DFT results

| Formula | Space group | System | Theory | Work function [eV] | lab value |
|---|---|---|---|---|---|
| Pt2AgB(11-20) surface | R3m | 9.1 Å thick | hybrid DFT (HSE06) | 4.7 | - |
| W2MoCo3(110) surface | Pmm2 | 4.3 Å thick | DFT (LDA) | 5.0 | - |
| BaPt2GeBi(100) surface | P21/m | 9.5 Å thick | HSE12 | 3.5 | - |
| Ru2GeSi(110) surface | Fm-3m | 4.2 Å thick | HSEsol | 4.8 | - |
| ZrCoSi(100) surface | P4/nmm | 9.3 Å thick | r²SCAN+rVV10 | 3.9 | - |
| FeTi2Si2(010) surface | C2/m | 7.5 Å thick | DFT-PBEsol | 4.5 | - |
| Sc2Ru3In(100) surface | Cmmm | 6.6 Å thick | DFT (r2SCAN) | 4.4 | - |
| Cr2CoB2(101) surface | P4/mbm | 9.1 Å thick | r²SCAN+rVV10 | 4.2 | - |
| Sc5PS4(001) surface | Immm | 9.1 Å thick | HISS | 3.0 | - |
| CaYAuSn | F-43m | (110) surface, 7.8 Å film | DFT-PBEsol | 3.5 | - |
| NiAl | P3m1 | (11-20) surface, 5.4 Å film | DFT (LDA) | 4.4 | NiAl (Pm-3m): work function = 4.8 eV (single crystal, (110) face) |
| PdNiAu6 | I4/mmm | (100) surface, 8.1 Å film | hybrid DFT (HSE06) | 5.1 | - |